Task: estimate the PBE+D3 result for BiCl3 (space group P-31m).
Answer: volume 32.0 Å³ per atom
In experiments on BiCl3 (Pna21), the volume is 27.58 Å³/atom (diffraction).

Task: estimate the SevenNet-l3i5 (machine-learned potential) result for monoclinic MoReC$_{2}$Se$_{2}$ (space group P2/m).
Answer: formation energy 0.54 eV per atom

Task: estimate the PBEsol result for monoclinic ordered Sc$_{0.875}$In$_{0.125}$N (space group C2/m) (+1% biaxial strain parallel to (010), zero out-of-plane strain).
Answer: mean electron effective mass 0.26 electron masses

Q: What does PBE give for tetragonal VAl (space group P4/mmm)?
A: The density is 4.531 g/cm³, the mean distance to the nearest neighbour is 2.662 Å, the lattice constant a is 2.662 Å, the lattice constant c is 4.029 Å and the mean distance from the V site to its 12 nearest neighbours is 2.726 Å.

Q: What does SCAN give for tetragonal Zr$_{4}$Cr$_{2}$C$_{3}$N$_{3}$ (space group P4mm) (ferromagnetic configuration) (remark: doubtful: the cell isn't fully relaxed)?
A: The net magnetic moment is 0.23 μB per atom.

Q: What does PBEsol give for In2CuP (space group Cmcm) (on the lattice of Na2CuP)?
A: The mean distance to the nearest neighbour is 2.580 Å and the mean distance from the In site to its 13 nearest neighbours is 3.145 Å.

Task: estimate the PBE result for WZ InP.
Answer: volume 26.4 Å³ per atom
In experiments on InP (F-43m), the volume is 25.41 Å³/atom (diffraction).

Task: estimate the PBEsol result for hexagonal Co$_{5}$Cu (space group P$\bar{6}$2m) (uniaxial strain ε = +3.6% along [1$\bar{1}$00]).
Answer: lattice constant a 4.364 Å, lattice constant c 3.974 Å, density 9.314 g/cm³, mean distance to the nearest neighbour 2.445 Å, shortest distance from Cu to its first shell of neighbours 2.458 Å and longest distance from Cu to its first shell of neighbours 2.547 Å

Task: estimate the PBE+U result for monoclinic AgMnHf$_{2}$F$_{11}$ (space group C2/m).
Answer: formation energy -3.57 eV per atom

Q: What does LDA give for an atomically thin sheet of InS?
A: The electron affinity is 4.00 eV.

Task: estimate the rSCAN result for fcc Cu (external pressure of 10 GPa).
Answer: calculated band gap 0.00 eV
Measurements on Cu (Fm-3m) at ambient pressure find a band gap of 0 eV (a metal, no gap).

Task: estimate the LDA result for an atomically thin sheet of Sb$_{2}$SeTe$_{2}$ (remark: doubtful).
Answer: ionization potential 5.15 eV

Task: estimate the PBE0@PBE result for a sheet of In3Al2GaSe4Te2 (+3% uniaxial strain along a shortest lattice vector).
Answer: calculated smallest direct gap 3.018 eV

Q: What does PET-MAD-S 1.6 (machine-learned potential) give for Ca3PbF8 (space group Cmmm) (-1.5% biaxial strain in the (001) plane)?
A: The volume is 14.2 Å³ per atom.

Task: estimate the PBE result for Sr2NiMoO6 (space group I4/m) (remark: not the ground state).
Answer: density 5.705 g/cm³, mean distance to the nearest neighbour 2.078 Å, lattice constant a 5.571 Å, lattice constant c 7.986 Å and mean distance from the Mo site to its 6 nearest neighbours 1.930 Å
When it is measured, a = 5.549, c = 7.896 Å (diffraction).

Q: What does PBE give for tetragonal Pb$_{4}$As$_{2}$O (space group I4/mmm) (remark: doubtful: it includes the strain energy of another functional's geometry)?
A: The formation energy is -0.15 eV per atom.